First-principles data

compound & symmetry & system & theory & remark & result & expt. \\
\hline
Ca4CrIrV2O12 & P-1 & - & r2SCAN+U, with HSE06's ε∞ & - & static relative permittivity 52 & - \\
Hf4TeS & P-3m1 & - & r2SCAN with the coupling to phonons & - & linear specific heat coefficient at the r2SCAN level 5.84 mJ/(mol K²) & - \\
Mn3Fe4Co8Zn & Pm-3m & - & DFT-r2SCAN & - & max. atomic moment 3.20 Bohr magnetons; magnetisation μ0M 2.11 T; absolute spin polarisation at the Fermi level 53 %; energy of the lowest non-ferromagnetic order relative to the ferromagnetic state 243 meV per magnetic atom & - \\
KFeO2 (potassium monoferrite) & Pna2_1 & - & r2SCAN+U & - & max. atomic moment 3.68 Bohr magnetons; magnetisation μ0M 0.00 T; energy of the lowest non-ferromagnetic order relative to the ferromagnetic state -315 meV per magnetic atom & KFeO2 (Pbca): ordered moment 3.91 μB (for Fe) \\
zinc-blende cobalt monoselenide & - & - & r2SCAN, at 300 K with vibrations & - & equilibrium volume at 300 K (r2SCAN + phonons) 21.19 Å3/atom & CoSe (P63/mmc): volume 15.12 Å³/atom (diffraction) \\
BiSbS3 & C2/m & - & DFT-r2SCAN & - & m*e along the lightest axis 0.25 mₑ; maximum directional electron effective mass 2.36 mₑ; electron DOS mass 0.87 mₑ; energy separation to the next conduction band at the CBM 0.24 eV; smallest vertical gap to the next band up among states near the conduction band edge 0.09 eV; splitting between the spin-up and spin-down conduction band minima 0.00 eV & - \\
YAlS3 & Ama2 & - & evGW0 from r2SCAN & - & lowest direct quasiparticle bandgap at the evGW₀ level 4.35 eV & - \\
Ba4Y3AgAl4O15 & P3m1 & temperature: 300, mass of: Ag, mass: 23.0 & Boltzmann equation in r2SCAN, with Ag's mass set to 23 & - & directionally averaged κL at 300 K from the r2SCAN phonon BTE with one element's mass altered 1.24 W/(m·K); largest eigenvalue of κ_lat (r2SCAN, phonon BTE, T = 300 K, one element's mass altered) 1.55 W/(m·K); κ_lat along the lowest-conductivity axis (T = 300 K, BTE, r²SCAN, mass of one atomic species changed) 1.08 W/(m·K); ratio of maximum to minimum directional lattice thermal conductivity at 300 K from the Boltzmann transport equation with r2SCAN and an altered atomic mass for one element 1.44; isotopically pure average lattice thermal conductivity at 300 K (r2SCAN, BTE, one element's mass changed) 1.24 W/(m·K); mean phonon Γ/ω at 300 K (r2SCAN BTE, atomic mass of one species altered) 5.39 % & - \\
ScMo2 & P6_3/mmc & - & isotropic Eliashberg theory in r2SCAN & - & superconducting critical temperature Tc from the isotropic Eliashberg equations 5.0 K & - \\
Sc4HfN5 & Immm & - & DFT-r2SCAN & - & ρ 6.25 g cm⁻³; E_hull (compound itself excluded from the hull) 6 meV/atom; E_coh 6.83 eV/atom; total density of states (TDOS) at EF 0.13 per eV per atom & - \\
hexagonal GaTe & P63/mmc & - & r2SCAN+rVV10 & - & volume 30 Å3/atom & GaTe (C2/m): volume 29.94 Å³/atom (diffraction) \\
ordered Ga0.5Al0.5P & P6_3mc & - & G₀W₀@r2SCAN & - & calculated direct–fundamental quasiparticle gap difference (G₀W₀, electron–hole interaction neglected) 0.05 eV & - \\
LiLuTiO4 & Pnma & - & DFT-r2SCAN & - & volume 11 Å3/atom & - \\
O3-type NaVS2 & - & - & r2SCAN+rVV10 & - & E_f -1.3 eV/atom & - \\
MgAl2Se4 & R-3m & - & r2SCAN+rVV10 & - & E_f -1.1 eV/atom & - \\
RbScS2 & R-3m & (10-11)-oriented surface & DFT-r2SCAN & - & surface energy σ 0.5 J m⁻² & - \\
Li5Cu4V3S12 & P222 & - & DFT-HSE06 & - & calculated minimum direct band gap 2.26 eV; ρ 2.44 g cm⁻³; E_hull (compound itself excluded from the hull) 25 meV/atom & - \\
(As2)(As4S4) & P-4m2 & (221)-oriented surface & r2SCAN+rVV10 & perhaps lowered by a distortion & surface energy σ 0.1 J m⁻² & - \\
Mg4VO5 & R-3m & temperature: 300 & r2SCAN+U & - & four-phonon contribution to the total scattering rate of heat-carrying phonons at 300 K (BTE, r2SCAN+U) 8.4 %; phonon mean free path at 50% cumulative lattice thermal conductivity at 300 K (BTE, r2SCAN+U) 25.8 nm; gain in phonon thermal conductivity at 300 K with a single isotope per element (r2SCAN with a Hubbard U) 9.2 % & - \\
V2Mn5Co2Al3 & I-4m2 & - & DFT-r2SCAN & - & E_f -0.3 eV/atom & - \\
Cu11Zn3GeS15 & P31m & - & DFT-r2SCAN & - & ρ 4.54 g cm⁻³; E_hull (compound itself excluded from the hull) 24 meV/atom; E_coh 3.62 eV/atom; total density of states (TDOS) at EF 0.19 per eV per atom & - \\
Lu2Co3Ni & P4_332 & - & DFT-r2SCAN & - & rigidity modulus 28.1 GPa; Young's modulus E 78.5 GPa & - \\
Ba3Sc2IrO9 & Immm & - & DFT-r2SCAN & without LO-TO splitting & maximum zone-center phonon frequency (no LO-TO splitting) 763 cm⁻¹ & - \\
BiScTe3 & C2/c & temperature: 600, bands: hse06, carriers: holes, doping: 19 & perturbation theory (r2SCAN) & - & optical dielectric constant (AMSET input) 14.6 & - \\